Computed values

When Ge3N4 (amorphous) is measured, the static permittivity is 8 (film, vapor deposited, average over growth temperatures). germanium(IV) nitride [P31c] ((11-20) biaxial strain, ε = +3.6%) was studied in PBEsol, where its static relative permittivity equals 10. Within BLYP, HfZrAg [P4/nmm] is found to have a volume per atom of 22 Å^3/atom. Within PBEsol, MgCd4S2Se3 [Imm2] (+1.5% biaxial strain in the (001) plane) (remark: doubtful) is found to have an average electronic part of the relative permittivity of 6.629 and a mean long-wavelength refractive index of 2.575. Measurements on LiNbO3 (R-3) find a highest zone-centre phonon of 738 cm⁻¹ (powder, Raman scattering). ilmenite-type LN [R-3] was studied in r2SCAN (remark: without LO-TO splitting), where its highest-frequency Γ mode without LO–TO splitting equals 790 cm^-1. Co2AlSi2 [P-3m1] ((0001) biaxial strain, ε = +1%) was studied in PBEsol, where its volume per atom equals 12 Å^3/atom. HfV5C3N3 [P3m1] was studied in HSE03+SOC, where its calculated VBM–CBM gap equals 0.0 eV. Ba4CuAg7 [Fmm2] was studied in SevenNet-0 (machine-learned potential), where its ΔH_f equals -0.3 eV per atom. Sc4InSnC2 [P-6m2] was studied in SevenNet-l3i5 (machine-learned potential), where its bulk modulus K equals 88 GPa. Within PBEsol, Mg4GeSiO8 [P3m1] is found to have a lowest zone-center optical phonon frequency (negative if imaginary) of 133.2 cm^-1, an average electronic part of the relative permittivity of 3.051, an isotropic average of the lattice thermal conductivity tensor at 300 K of 5.749 W/mK, a κ_lat ⊥ c at 300 K of 4.287 W/mK, a phonon thermal conductivity along the c-axis at 300 K of 8.673 W/mK and a direction-averaged lattice contribution to the thermal conductivity at 300 K with every element isotopically pure of 5.839 W/mK. Within HSE06, WIr7 [Fm-3m] is found to have a volume per atom of 14 Å^3/atom. Within rSCAN, Pb4SiGe3 [Pmm2] (remark: doubtful: it includes the strain energy of another functional's geometry) is found to have a ΔH_f of 0.2 eV per atom. Within PBEsol, SnGeSeTe [R3m] is found to have a directionally averaged hole effective mass (harmonic mean) of 0.201 m_0. YPt3P [P4mm] ((001) biaxial strain, ε = -3%) was studied in HSEsol, where its volume per atom equals 16 Å^3/atom. AgAl2S3I [Cm] was studied in HSE06, where its average of the 4 shortest interatomic distances from the Al site equals 2.309 angstrom. Within PBEsol, Cd3Mn3Se4Te2 [P3m1] (remark: not the ground state) is found to have a ΔH_f of -0.3 eV per atom. Ba6Sn2PbGe3 [C2] was studied in LDA (remark: doubtful: it includes the strain energy of another functional's geometry), where its energy of mixing ΔE_mix (reference states: Ba2SnGe and Ba2PbGe, both in space group Amm2) equals 0.027 meV per atom. Within PET-MAD-S 1.6 (machine-learned potential), Na3Ba2CaP2Bi [Amm2] is found to have a G_VRH of 24.61 GPa, a Young's modulus (Voigt–Reuss–Hill average) of 59.45 GPa, a polycrystalline Poisson's ratio ν (Hill average) of 0.208, a polycrystalline longitudinal sound velocity of 3.983 km s⁻¹, a polycrystalline transverse sound velocity of 2.419 km s⁻¹ and a Debye temperature from elastic constants of 259.9 K. Within rev-vdW-DF2, Bi2S2Se [R3m] is found to have a ΔH_f of -0.5 eV per atom. Y3Ag4InO8 [R-3m] was studied in PBEsol (remark: without LO-TO splitting), where its highest-frequency Γ mode without LO–TO splitting equals 603 cm^-1. Within TASK, Rb2ZrClI3Br2 [Cm] is found to have a calculated VBM–CBM gap of 2.8 eV. SnCd2Zn2Te5 [R3m] was studied in r2SCAN (remark: without LO-TO splitting), where its highest-frequency Γ mode without LO–TO splitting equals 176 cm^-1. Within PBEsol, HfZr2WN4 [Pmm2] is found to have a Debye temperature from elastic constants of 568.0 K. Within WC, ZrTi3C4 [Pm-3m] is found to have a density of states N(E) averaged over approximately E_F ± 0.2 eV of 0.146 states/eV per atom. HfWZn4 [F-43m] was studied in HSE03, where its calculated VBM–CBM gap equals 0.0 eV. Sr2CaZn3 [P4/mmm] was studied in BLYP, where its ΔH_f equals -0.3 eV per atom. AuSn2Sb [R-3m] (+1% biaxial strain in the (0001) plane) was studied in r2SCAN, where its density of states N(E) averaged over approximately E_F ± 0.2 eV equals 0.418 states/eV per atom, its mean Fermi speed equals 9.975 10⁵ m/s, its strain-induced change in total energy equals 0.374 meV per atom and its average in-plane normal stress (+ tensile, − compressive) equals 0.467 GPa. Within LDA, TiIn6 [Fm-3m] (keeping the ZrIn6 lattice) (remark: doubtful) is found to have a magnetic moment of 0.0 μB/atom. Rb2Ga2SiGe [P-6m2] (ε_biax = +3% in the (0001) plane, all other strains zero) was studied in MACE-MPA-0 (machine-learned potential) (remark: without LO-TO splitting), where its highest-frequency Γ mode without LO–TO splitting equals 243 cm^-1. HfS2Cl2 [P-1] was studied in r2SCAN+D3(BJ), where its volume per atom equals 23 Å^3/atom. Experimentally, HfSe2 (P-3m1) has a density of 7.46 g/cm³ and a = 3.75, c = 6.16 Å (X-ray diffraction). 1T-hafnium(IV) selenide was studied in r2SCAN+D3(BJ), where its ρ_calc equals 7.383 g/cm^3, its ⟨d_NN⟩ equals 2.667 angstrom, its lattice constant a equals 3.752 angstrom, its cell parameter along the c axis equals 6.206 angstrom and its Hf–neighbour distance averaged over the 6 closest atoms equals 2.667 angstrom. Ti2AlN [P63/mmc] (uniaxially strained by -2% along [1-100]) was studied in MACE-MPA-0 (machine-learned potential), where its lowest zone-center optical phonon frequency (negative if imaginary) equals 101.9 cm^-1. Ga3SbNAs3 [Amm2] (keeping the Ga3AlNAs3 lattice) was studied in HSE06, where its calculated VBM–CBM gap equals 0.0 eV.